Calculated properties

Crystal  Space group  Case  Method  Remark  Result  observed
Al₁₁InO₁₇  #194  under biaxial strain of -1% in the (101̄0) plane  r²SCAN  without LO-TO splitting  top optical phonon 1089 cm⁻¹  -
Hg₂Pd  #12  -  r²SCAN  -  density 13.90 g/cm³; mean distance to the nearest neighbour 2.809 Å; lattice constant a 10.77 Å; lattice constant b 3.910 Å; lattice constant c 5.892 Å; β of the conventional cell 102.3 °  -
ordered Sr₀.₅Ca₁.₅IrAgN  #53  -  DFT-LDA  -  density of states within about 0.4 eV of the Fermi level 0.382 states/eV per atom  -
ordered YTe₀.₅S₀.₅  #166  -  GGA-PBEsol  -  lattice constant a 4.030 Å; lattice constant c 20.53 Å; density 5.822 g/cm³; mean distance to the nearest neighbour 2.805 Å  -
ordered YSc₀.₅Ga₀.₅N₂  #12  -  LAK  doubtful: it includes the strain energy of another functional's geometry  energy of formation -1.39 eV per atom  -
GaCr₇  #139  -  GGA-PBEsol  doubtful  volume 11.7 Å³ per atom  -
C₁₆H₄Cl₄N₄  #2  under biaxial strain of -0.5% in the (001) plane  r²SCAN+D3(BJ)  -  energy relative to the unstrained cell 0.032 meV/atom; mean in-plane stress, positive in tension -0.065 GPa  -
Hf2ZrNiSi4  Pmm2  -  GGA-PBEsol  -  volume 16.0 Å³ per atom  -
ScCuBe₂Te₄  #121  -  SevenNet-l3i5 (machine-learned potential)  without LO-TO splitting  top optical phonon 415 cm⁻¹  -
C₅H₅Cl₃Ti  #11  pressure: 2 GPa  DFT-LDA  doubtful  mean electron mass 2.96 electron masses  -
WScN₃  #26  -  RS-DDH  -  computed band gap 1.99 eV  -
Ti₂Al₃Ta₂  #166  -  PBEsol+DMFT  -  largest lasting moment of a d shell in the paramagnet 0.168 μB; largest instantaneous moment of a d shell 1.646 μB; mass enhancement of the quasiparticles 1.087  -
TiV15  Pm-3m  -  HSE  -  computed band gap 0.00 eV  -
LiTaO2  P63/mmc  -  rMGGAC  -  mean electron mass 1.81 electron masses  -
InKS₂  #33  under biaxial strain of +2% in the (100) plane  GGA-PBEsol  -  energy relative to the unstrained cell 4.111 meV/atom; mean in-plane stress, positive in tension 1.184 GPa  -
Ga₂NbTiAs₂  #99  -  HSE  without LO-TO splitting  top optical phonon 276 cm⁻¹  -
ordered MoOI₀.₅Cl₃.₅  #1  pressure: 2 GPa  r²SCAN+rVV10  -  longest distance from Cl to its first shell of neighbours 2.309 Å; change in volume -9.087 %  -
HfGa₂MgO₆  #146  ε = +3% along [0001], all other strain components zero  MACE-MPA-0+D3(BJ) (machine-learned potential)  -  energy relative to the unstrained cell 7.316 meV/atom; uniaxial stress, positive in tension 7.271 GPa  -
LuLaRb₂Te₄  #10  -  vdW-DF-cx  doubtful  mean electron mass 0.44 electron masses  -
CO2-III  Cmce  -  evGW@r²SCAN  -  computed band gap 11.62 eV  -
SnNa₂Br₄  #65  -  HSE  -  mean electron mass 0.53 electron masses  -
Li₂O  #62  under biaxial strain of +1.5% in the (100) plane  DFT-LDA  -  computed band gap 5.46 eV  unstrained Li2O (Fm-3m): band gap 8.0 eV
YKCs₂Br₆  #225  under biaxial strain of +3.6% in the (001) plane, other dimensions fixed  AM05  -  computed band gap 4.28 eV  -
Zr2TiNi2Si3  Cmc21  -  r²SCAN  -  energy of formation -0.90 eV per atom  -
Hf6CuAuAl4  I4/mmm  -  optB88-vdW  -  computed band gap 0.00 eV  -
MoP2  C2/m  -1.2% uniaxial strain along [001]  r²SCAN+SOC  -  density of states within about 0.2 eV of the Fermi level 0.242 states/eV per atom; energy relative to the unstrained cell 2.266 meV/atom; uniaxial stress, positive in tension -3.848 GPa  -
Mo3S4Se2  Cm  at 6 GPa  rev-vdW-DF2  doubtful  mean electron mass 0.54 electron masses  -
LaRh2Si2  I4/mmm  -  GGA-PBEsol  -  density of states within about 0.4 eV of the Fermi level 0.529 states/eV per atom; highest zone-centre vibration of the computed cell 357.1 cm⁻¹  -
Ir₄Ta₄NaBa₃  #107  -  PET-MAD-S 1.6 (machine-learned potential)  -  elastic constant C44 17.78 GPa; Poisson's ratio (Hill average) 0.270; longitudinal speed of sound in a polycrystal 2.967 km/s; transverse speed of sound in a polycrystal 1.666 km/s; elastic Debye temperature 183.6 K  -
CrZn3  I4/mmm  spins alternating (110) planes  GGA-PBEsol  -  computed band gap 0.00 eV  -
Kr  P63/mmc  -1% uniaxial strain along [1-100]  r²SCAN+D3(BJ)  without LO-TO splitting  top optical phonon 50 cm⁻¹  -
Sn₂AlNi₃  #123  pressure: 2.5 GPa  PET-OMat-S (machine-learned potential)  -  volume 14.5 Å³ per atom  -